## tetragonal CaPb2S3 (#139)
WC results
average electron effective mass: 0.23 mₑ

## monoclinic C2H6Hg2O6S2 (#15), P = 3 GPa
HSEsol+SOC results
average electron effective mass: 0.66 mₑ

## Pb4Sb6S13 (P1)
SG4 results
average electron effective mass: 0.36 mₑ

## rhombohedral LiYbSe2 (#166)
r²SCAN results
average electron effective mass: 0.42 mₑ

## orthorhombic bismuth sulfide (Bi2S3) (#56), +2.4% biaxial strain parallel to (001), zero out-of-plane strain
r²SCAN results
average electron effective mass: 0.37 mₑ
measured: Bi2S3 (Pnma): electron mass 0.76 m_e (polycrystal, 3.4e+19 carriers per cm³, 295 K)

## alpha-PbO (P4/nmm), +1% uniaxial strain along [100]
r²SCAN+rVV10 results
average electron effective mass: 0.32 mₑ

## monoclinic C4H9N7 (#11)
HSEsol results
average electron effective mass: 1.82 mₑ

## orthorhombic CdPbO2 (#25), P = 8 GPa
HISS results
average electron effective mass: 0.39 mₑ

## rhombohedral CGa4Cl6O (#160), P = 1 GPa
r²SCAN+D3(BJ) results
remark: doubtful
average electron effective mass: 1.31 mₑ

## monoclinic C10H8I2N2Ni (#15), cell parameters taken from C10H8I2N2Pt
HISS+SOC results
remark: doubtful
average electron effective mass: 4.03 mₑ

## tetragonal Tl2CdSiS4 (#121)
r²SCAN results
average electron effective mass: 0.39 mₑ

## rhombohedral C6H18B3Cl6N3Ge3 (#161)
rVV10 results
average electron effective mass: 0.82 mₑ